Calculated properties

r²SCAN, of the electrons alone, at long wavelengths gives LiMg2SbTe (space group P3m1) a birefringence magnitude of 0.014 and an index of refraction of 2.868.
r²SCAN+rVV10 gives orthorhombic Ca<sub>7</sub>N<sub>2</sub>TeTl<sub>2</sub> (space group Cmmm, orthorhombic) a current spin polarization P (majority minus minority) of 0.0 %, an rms Fermi velocity of 3.22 10⁵ m/s, a ħω_p (minimum over directions) of 1.04 eV, a ρλ product of 124.6 10⁻¹⁶ Ω m², a resistivity–mean free path product along the most favorable axis of 104.3 10⁻¹⁶ Ω m² and a ρλ along the worst axis of 200.6 10⁻¹⁶ Ω m².
r²SCAN+rVV10 gives Pb2P2S6 (space group P21/c) a static relative permittivity of 35.6.
HSE predicts that scheelite-type GeO<sub>4</sub>Zr has a theoretical minimum direct energy gap of 5.96 eV.
LDA gives cubic Ca<sub>3</sub>Ga<sub>4</sub>MoO<sub>12</sub> (space group Ia-3, cubic) a mass per unit volume of 5.00 g/cm³.
PBEsol with the coupling to phonons predicts that tetragonal As<sub>2</sub>HNa<sub>2</sub>Ti<sub>2</sub> (space group I4/mmm, tetragonal) has an electronic specific heat coefficient γ of 6.96 mJ/(mol K²).
r²SCAN+U predicts that trigonal F<sub>6</sub>FeLa (space group P3, trigonal) has a heat of formation of -3.49 eV per atom.
r²SCAN gives tetragonal AuRhZn<sub>2</sub> (space group P4/mmm, tetragonal) a mass per unit volume of 12.49 g/cm³, an E<sub>compound</sub> − E<sub>competing</sub> phases of -21 meV atom⁻¹, a cohesive energy of the solid of 3.36 eV per atom and an electronic DOS g(E<sub>F</sub>) of 0.17 per eV per atom.
r²SCAN gives tetragonal AuLaSb<sub>2</sub> (space group P4/nmm, tetragonal) an intraband plasma energy at the r2SCAN level of 4.52 eV, a ρ(300 K) for 8 nm × 8 nm wire from r2SCAN of 57.9 μΩ·cm, a r2SCAN electron-phonon resistivity at 77 K in the Ziman approximation of 10.36 μΩ·cm, a r2SCAN phonon-limited TCR at 300 K of 0.34 % per K, a Drude relaxation time at 300 K (r2SCAN) of 5.2 fs and a ρ<sub>max</sub>/ρ<sub>min</sub> over crystal directions in r2SCAN of 8.2.
r²SCAN gives tetragonal ordered LiSn<sub>0.5</sub>Ge<sub>0.5</sub>S<sub>2</sub> (space group I-42m, tetragonal) a m<sub>e</sub>* of 0.39 m0.
r²SCAN+rVV10 predicts that tetragonal CdCsSb (space group P4/nmm, tetragonal) has a mass per unit volume of 5.67 g/cm³, an E<sub>compound</sub> − E<sub>competing</sub> phases of -83 meV atom⁻¹, a cohesive energy of the solid of 2.17 eV per atom and an electronic DOS g(E<sub>F</sub>) of 0.09 per eV per atom.
r²SCAN gives cubic NbO<sub>3</sub>Sr a mean atomic volume of 13.2 Å³/atom. Experimentally, NbO3Sr (Pnma) has a volume of 13.07 Å³/atom (diffraction).
PBEsol, harmonic gives cubic PoTe (space group Fm-3m, cubic) a lowest non-acoustic phonon frequency at Γ using the PBEsol functional (negative values denote imaginary modes) of 130 cm^-1, a PBEsol wavenumber of the highest mode at q = 0 with no LO-TO correction of 130 cm^-1, a min ω<sub>ph</sub>(q) over cell-doubling q (PBEsol, < 0 if imaginary) of 38 cm^-1, a largest imaginary phonon frequency from PBEsol (shown as negative, 0 if none) of 0 cm^-1, a maximum lattice vibrational frequency at the PBEsol level of 130 cm^-1 and a centroid of the PBEsol phonon density of states of 69 cm^-1.
r²SCAN+rVV10 predicts that rhombohedral Cr<sub>2</sub>S<sub>3</sub> (space group R-3c, rhombohedral) has a theoretical energy gap of 0.92 eV. When Cr2S3 (phase not stated) is measured, the band gap is 0.9 eV.
r²SCAN gives Bi2Ti4O11 (space group C2/c) (remark: without LO-TO splitting) a maximum zone-center phonon frequency (no LO-TO splitting) of 890 cm^-1.
anisotropic Eliashberg theory in r²SCAN gives tetragonal Re<sub>2</sub>Si<sub>2</sub>Tc (space group I4/mmm, tetragonal) an anisotropic Migdal–Eliashberg critical temperature T<sub>c</sub> calculated with r²SCAN of 0.6 K.
r²SCAN+rVV10 gives BaTiF6 (space group R-3m) a mean atomic volume of 14.0 Å³/atom.
r²SCAN predicts that half-Heusler IrNbSn has a magnetic moment of 0.00 μB/atom.
GGA-PBEsol predicts that cubic AlCoSiTc (space group F-43m, cubic) has a magnetic moment of 0.00 μB/atom.
r²SCAN+rVV10 gives hexagonal AgI (space group P-6m2, hexagonal) a heat of formation of -0.13 eV per atom. In experiments on AgI (hexagonal, P63mc), the formation enthalpy is -62 kJ/mol, or -0.321 eV/atom (298 K).
GGA-PBE predicts that orthorhombic BiSbYb (space group Cmcm, orthorhombic) has a theoretical energy gap of 0.00 eV.
HSE predicts that rhombohedral Br<sub>3</sub>P (space group R-3, rhombohedral) has a theoretical minimum direct energy gap of 3.94 eV.
r²SCAN, for the best-conducting or the mean polarisation predicts that BaGe4 (space group I4/mmm) has an energy of the first plasmon for the polarisation of highest conductivity or averaged over polarisations of 12.40 eV.
r²SCAN+rVV10 predicts that monoclinic Rb<sub>2</sub>Te<sub>5</sub> (space group C2/m, monoclinic) has a mass per unit volume of 4.94 g/cm³, an E<sub>compound</sub> − E<sub>competing</sub> phases of -19 meV atom⁻¹ and a cohesive energy of the solid of 2.67 eV per atom.
r²SCAN+rVV10, averaged at 300 K predicts that trigonal O<sub>3</sub>SeTl<sub>2</sub> (space group P-3, trigonal) has a mean hole effective mass m<sub>h</sub>* of 0.72 m0.
r²SCAN+rVV10 gives PtSnS (space group P213) a hole effective mass in the heaviest direction of 0.38 m0, a splitting between the top two valence bands at the VBM of 0.63 eV, a minimum energy separation to the next conduction band for states near the CBM of 0.07 eV, a smallest separation ΔE<sub>min</sub> to the next band for near-edge hole states of 0.26 eV, a magnitude of the exchange splitting of the conduction band edge of 0.00 eV and an abs(E<sub>v</sub>↑ − E<sub>v</sub>↓) of 0.00 eV.
an independent-particle absorption spectrum (r²SCAN+rVV10, shifted to HSE06's gap) predicts that orthorhombic OSn (space group Cmcm, orthorhombic) (gap: HSE06, wavelength: 589, thickness: 500) has a theoretical optical absorption edge minus bandgap of 0.59 eV, an optical absorption coefficient α at 589 nm of 0.00 per μm, a theoretical maximum solar cell efficiency for a film 500 nm thick of 8.4 %, a refractive index n (λ = 589 nm) of 2.36 and an optical anisotropy Δn (589 nm) of 0.217. When OSn (P4/nmm) is measured, the refractive index is 2.78 (at 589 nm).
a thermal average over PBEsol's bands (fitted to HSE06's, with spin-orbit coupling) gives zinc-blende AlAs (space group F-43m) (carriers: holes) a m*<sub>h</sub>,cond (HSE06 bands) of 0.576 m0.
r²SCAN predicts that LiN3 (space group C2/m) has a mean atomic volume of 11.6 Å³/atom.
HSE predicts that rhombohedral Cu<sub>2</sub>LiSb<sub>2</sub>Sc (space group R3m, rhombohedral) has a mass per unit volume of 6.03 g/cm³.
r²SCAN+rVV10 gives monoclinic NiP<sub>8</sub> (space group C2/m, monoclinic) a mass per unit volume of 3.19 g/cm³.
r²SCAN predicts that trigonal F<sub>6</sub>HfK<sub>2</sub> (space group P-3m1, trigonal) (remark: without LO-TO splitting) has a maximum zone-center phonon frequency (no LO-TO splitting) of 597 cm^-1.